According to r²SCAN+D3(BJ), tetragonal LaCu2Zn2 in I4/mmm, tetragonal (+3% (110) biaxial strain) has a near-Fermi-level density of states (DOS, window half-width ≈ 0.2 eV) of 0.574 states/eV per atom, an energy relative to the unstrained structure of 3.848 meV/atom and a mean biaxial stress (tension positive) of 1.382 GPa.

At the DD-RSH-CAM+SOC level, thortveitite-type lutetium pyrosilicate shows a calculated bandgap of 8.70 eV. In experiments on it, the optical gap is 7.15 eV (10 K, exciton peak in synchrotron VUV luminescence excitation).

At the vdW-DF2 level, hexagonal Ru2Ni in P-62m, hexagonal shows a formation energy from the elements of 0.09 eV/atom.

According to TM, tetragonal RuRh3Sn8 in P422, tetragonal has a mean atomic volume of 19.3 Å³/atom.

According to PET-OMAD-S (machine-learned potential), wurtzite silicon carbide (+1.5% (11-20) biaxial strain) has a directionally averaged lattice thermal conductivity κL at 300 K of 378.9 W/m-K, a lattice thermal conductivity perpendicular to the c axis at 300 K of 402.3 W/m-K, a κL,c(300 K) of 331.9 W/m-K and an orientation-averaged phonon thermal conductivity at 300 K for isotopically pure material of 424.0 W/m-K. Experiment gives SiC (6H, P63mc) a thermal conductivity of 4.9 W/(cm K) (293 K, doping 1e17 cm-3) and a thermal conductivity of 4.9 W/(cm K), or 490 W/(m K) (single crystal, in the basal plane, 300 K, n-type, N impurity 1e17 per cm3, longitudinal heat flow). Experiment gives unstrained SiC (4H, P63mc) a thermal conductivity of 345 W/(m K) (single crystal, along c, 300 K, semi-insulating).

At the HSE level, monoclinic ordered SrSn2Sb1.5As0.5 in Cm, monoclinic shows a formation energy from the elements of -0.49 eV/atom.

According to GGA-PBEsol, Fr2NaTl3Cl6 in Amm2 has a mean atomic volume of 36.0 Å³/atom.

At the r²SCAN+SOC level, rhombohedral Rb4PbP2 in R-3m, rhombohedral shows a calculated bandgap of 0.00 eV.